compound	symmetry	case	functional	remark	result	expt.
tetragonal barium scandium bismuth oxide (Ba2ScBiO6)	#123	-	PBE0	doubtful: the step to a band edge, which was taken from another method's bands, may not hold here	calculated direct band gap 0.802 eV	-
cubic intermetallic LiMg2Pt	#225	biaxially strained by +2% in the (111) plane	PBE	-	lattice constant a 6.493 Å; ρ_calc 6.084 g/cm³; mean distance to the closest neighbouring atom 2.759 Å; shortest Li–neighbor distance in the first coordination shell 2.761 Å; longest Li–X distance (X = first-shell neighbor) 2.828 Å; strain component in the direction normal to (111) -0.803 %	-
fluorite ZrO2	-	-	rigid-ion Morse (force field)	-	V/N 11.0 Å³/atom	volume = 10.99 Å³/atom (diffraction)
rhombohedral InAl2B2N5	#160	-	PET-OMat-S (machine-learned potential)	-	C11 219.7 GPa; C12 220.3 GPa; C13 99.94 GPa; C33 547.8 GPa; C44 90.34 GPa	-
monoclinic barium lanthanum ruthenium oxide (Ba2LaRuO6)	#12	pressurized to 5 GPa	RPBE	-	magnetic moment per atom 0.30 μB per atom	-
FePtNi2	Fm-3m	-	EAM (force field)	-	lowest zone-center optical phonon frequency (negative if imaginary) 189.4 1/cm	-
BaCoAlF7	C2/c	-	PBE+U	-	magnetic moment per atom 0.30 μB per atom	-
tetragonal copper silver chloride (CuAgCl2)	#115	-	PBEsol	-	calculated direct band gap 0.294 eV	-